[r²SCAN+rVV10] RbLaSe2 (R-3m), at 300 K: 3rd-order/2nd-order force ratio in percent for thermal displacements with classical statistics = 22, percent 4-phonon contribution to τ⁻¹ of heat-carrying phonons = 11, off-diagonal contribution to lattice thermal conductivity in percent = 2
[r2SCAN] strontium platinum titanium oxide Sr2PtTiO6 (P21/c, #14): phonon free energy at 50 K = 60 meV per atom, phonon free energy at 100 K = 58 meV per atom, phonon free energy at 200 K = 48 meV per atom, phonon free energy at 298 K = 29 meV per atom, phonon free energy at 600 K = -65 meV per atom, phonon free energy at 1000 K = -246 meV per atom
[r2SCAN] FeSeS (P21/c, #14), at 300 K: median free path of the heat carriers = 72 nm, median v_g of heat-carrying phonons = 3.8 km s⁻¹, κ-weighted median phonon relaxation time = 18 ps
[HSE06 with spin–orbit coupling] palladium zinc selenide Pd5ZnSe (P4/mmm, #123): intrinsic Seebeck coefficient at 300 K with DOS scattering = 18 μV/K, intrinsic Seebeck coefficient at 600 K with DOS scattering = 29 μV/K, intrinsic Seebeck coefficient at 900 K with DOS scattering = 34 μV/K
[r2SCAN] Rb2Se2O7 (C2/c): specific heat at constant volume at 298 K = 0.478 J/(g K)
[r2SCAN] Na2BaMg(PO4)2 (P-3, #147): averaged Na self-IFC = 47 N/m, averaged Ba self-IFC = 111 N/m, averaged Mg self-IFC = 164 N/m, averaged P self-IFC = 1030 N/m, averaged O self-IFC = 327 N/m
[r2SCAN] K2Pt(CN)6 (P-31m): averaged K self-IFC = 35 N/m, averaged Pt self-IFC = 652 N/m, averaged C self-IFC = 781 N/m, averaged N self-IFC = 646 N/m
[HSE06 with spin–orbit coupling] Tl3BSe3 (P21/m, #11): ratio of electrical conductivity to relaxation time at 600 K without doping = 0.00016 ×10¹⁸ per Ω m s, ratio of electrical conductivity to relaxation time at 900 K without doping = 0.010 ×10¹⁸ per Ω m s
[r2SCAN] InO(OH) (Pmn21): averaged In self-IFC = 263 N/m, averaged O self-IFC = 255 N/m, averaged H self-IFC = 187 N/m
[r²SCAN+U] FeGe(BO3)2 (P-1, #2), at 600 K: κ_L along a in a single 100 nm grain = 6.9 W/m·K, phonon thermal conductivity in the b direction inside one 100 nm grain = 6.8 W/m·K, lattice thermal conductivity κ_L of an individual 100 nm crystallite along the c axis = 4.5 W/m·K
[r2SCAN] SrGdSi4N7 (P63mc, #186): calculated minimum vertical gap between the valence and conduction bands = 3.43 eV
[r²SCAN+rVV10] CsMgCl3 (P63/mmc): phonon free energy at 50 K = 28 meV per atom, phonon free energy at 100 K = 23 meV per atom, phonon free energy at 200 K = 0.0 meV per atom, phonon free energy at 298 K = -34 meV per atom, phonon free energy at 600 K = -181 meV per atom, phonon free energy at 1000 K = -435 meV per atom
[r2SCAN] zirconium oxysulfide (P213, #198): frequency of the strongest IR mode = 503 cm-1, highest infrared intensity among the vibrational modes = 1669 km/mol, total infrared intensity = 3185 km/mol, maximum polar-mode LO frequency ω_LO = 626 cm-1
[r2SCAN] SrUO4 (R-3m): frequency of the strongest IR mode = 277 cm-1, highest infrared intensity among the vibrational modes = 3947 km/mol, total infrared intensity = 6069 km/mol, maximum polar-mode LO frequency ω_LO = 751 cm-1
[r²SCAN with spin–orbit coupling] Ba5Sb2O2 (P4/mmm, #123) (remark: The undoped crystal's own electrons and holes change the coefficient by 10 μV/K or more up to 10¹⁸ per cm³ at 600 K and up to 10¹⁹ at 900 K, and the second set's often at heavier doping and lower temperature too. Those values hang on the gap, and on giving electrons and holes the same relaxation time. r2SCAN usually makes a gap too narrow. HSE06 gives these bands a gap of 0.68 eV): thermopower S (undoped, a direction, 300 K) = 328 μV/K, thermopower S (undoped, a direction, 600 K) = 179 μV/K, thermopower S (undoped, a direction, 900 K) = 115 μV/K, undoped c-axis Seebeck coefficient at 300 K = -537 μV/K, undoped c-axis Seebeck coefficient at 600 K = -302 μV/K, undoped c-axis Seebeck coefficient at 900 K = -226 μV/K
[r2SCAN] barium dysprosium palladium oxide BaDy2PdO5 (P4/mbm, #127), at 600 K: κ_ph = 1.9 W/m·K, κ_L (isotopically pure) = 1.9 W/m·K, lattice thermal conductivity including grain-boundary scattering (100 nm grains) = 1.7 W/m·K, thermal diffusivity due to phonons = 0.66 mm²/s, volumetric specific heat at constant volume = 2.85 MJ/(m³ K), heat-capacity-weighted anharmonic phonon linewidth as a percentage of frequency = 7.0
[r²SCAN+rVV10 and r²SCAN] Ag2TeSeS2 (Cc, #9): stiffness matrix element C46 = 4.8 GPa
[r2SCAN] Y4TiO4Se4 (C2/m, #12): calculated minimum vertical gap between the valence and conduction bands = 0.74 eV; vs observed: band gap = 0.32 eV (polycrystal, transport gap)
[r²SCAN+rVV10] Ba6TeSe5 (C2/m, #12): 1D u_rms(Ba) at 298 K = 0.107 Å, 1D u_rms(Te) at 298 K = 0.107 Å, 1D u_rms(Se) at 298 K = 0.111 Å
[r2SCAN] copper scandium sulfide CuScS2 (C2/m, #12): maximum polar-mode LO frequency ω_LO = 376 cm-1
[r2SCAN] Mg3Ir (P63/mmc) (remark: has imaginary modes; without LO-TO splitting): highest Γ-point phonon frequency = 340 cm-1
[r²SCAN with spin–orbit coupling] HoAuSn intermetallic (F-43m, #216), electron transport (remark: The undoped crystal's own electrons and holes change the coefficient by 10 μV/K or more up to 10²⁰ per cm³ at 300 K, up to 10²⁰ at 600 K and up to 10²⁰ at 900 K, and the second set's often at heavier doping and lower temperature too. Those values hang on the overlap, and on giving electrons and holes the same relaxation time. r2SCAN can close a real gap. In the DFT code and without spin-orbit coupling, HSE06 gives these bands a gap of 0.21 eV): absolute Seebeck coefficient S(T = 600 K) at doping level N = 1e+18 cm⁻³ = -42 μV/K, absolute Seebeck coefficient S(T = 600 K) at doping level N = 1e+19 cm⁻³ = -50 μV/K, absolute Seebeck coefficient S(T = 600 K) at doping level N = 1e+20 cm⁻³ = -106 μV/K, absolute Seebeck coefficient S(T = 600 K) at doping level N = 1e+21 cm⁻³ = -67 μV/K
[HSE06 with spin–orbit coupling] copper mercury gallium sulfide CuHg2GaS4 (I-4, #82), electron transport: absolute Seebeck coefficient S(T = 600 K) at doping level N = 1e+18 cm⁻³ = -316 μV/K, absolute Seebeck coefficient S(T = 600 K) at doping level N = 1e+19 cm⁻³ = -142 μV/K, absolute Seebeck coefficient S(T = 600 K) at doping level N = 1e+20 cm⁻³ = -46 μV/K
[r2SCAN] CdZnSeS (P3m1) (remark: signs depend on the cell's orientation): r33 (electronic contribution) = -3.71 pm/V, r51 (electronic contribution) = -0.11 pm/V, r22 (electronic contribution) = -0.35 pm/V, r13 (electronic contribution) = -0.12 pm/V